Simulation summary

orthorhombic AlCa₃Sb₃ [Pnma], (101) surface, terminated by half a layer of Ca₂Sb₂ over Ca, from the bulk band edges; r2SCAN+rVV10; ionization energy: 3.2 eV
orthorhombic AgCaSb [Pnma], (100) surface, terminated by Ca over Ag, from the bulk band edges; DFT-r2SCAN (remark: The ionisation energy lies outside the usual range, so it may be wrong); ionization energy: 1.8 eV
cubic O₂Si [I-43m], (100) surface, terminated by half a layer of O over Si, from the bulk band edges; DFT-HSE06; ionization energy: 11.6 eV; vs experiment: O2Si (amorphous): ionisation energy 9.4 eV
C3H12NNaO8P2 [P-1], (010) surface, ending in O over H, from the bulk band edges; DFT-HSE06; ionization energy: 7.8 eV
C6H4Cl2CuN2S [P21/m], (100) surface, ending in 2 Cl over C4N2H2S, from the bulk band edges; DFT-HSE06; ionization energy: 7.7 eV
rhombohedral LuNaS₂ [R-3m], (10-11) surface, terminated by half a layer of Na over S, from the bulk band edges; DFT-r2SCAN; ionization energy: 5.3 eV
Mg2CdO3 [P-3m1], (10-11) surface, ending in half a plane of O over Mg, O and Mg, from the bulk band edges; DFT-HSE06; ionization energy: 6.5 eV
monoclinic Al₂As₄Ca₃ [C2/c], (110) surface, terminated by As over Al, from the bulk band edges; DFT-r2SCAN; ionization energy: 4.0 eV
Cr(SO4)F [C2/c], (11-1) surface, ending in O over S, O and 2 O, from the bulk band edges; r2SCAN+U; ionization energy: 9.8 eV
orthorhombic CrS₃Y [Pnma], (100) surface, terminated by 2 S over Y, from the bulk band edges; DFT-HSE06; ionization energy: 6.4 eV
orthorhombic F₂₂Sr₅Zr₃ [P2₁2₁2], (001) surface, terminated by Sr over Sr and 2 F, from the bulk band edges; DFT-r2SCAN; ionization energy: 8.2 eV
OsBr4 [Pbca], (010) surface, ending in half a plane of Br over half a plane of Br and Os, from the bulk band edges; r2SCAN+rVV10; ionization energy: 6.0 eV
Be2Ge2As3P [C2], (110) surface, ending in half a plane of As over Be, from the bulk band edges; DFT-r2SCAN; ionization energy: 4.8 eV
monoclinic CsSnCl3 [P21/c], (011) surface, ending in Cl over Cl and 2 Cs, from the bulk band edges; r2SCAN+rVV10; ionization energy: 5.9 eV; vs experiment: CsSnCl3 (Pm-3m): ionisation energy 6.44 eV (film, UPS aligned with DFT DOS)
rhombohedral O₁₆Sr₂Zr₇ [R-3], (01-12) surface, terminated by half a layer of ZrO₂ over O, from the bulk band edges; DFT-r2SCAN; ionization energy: 6.5 eV
Cu4Ga3AlSe8 [P1], (112) surface, ending in Cu2GaAlSe4 over Cu2Ga2Se4, from the bulk band edges; DFT-r2SCAN; ionization energy: 5.2 eV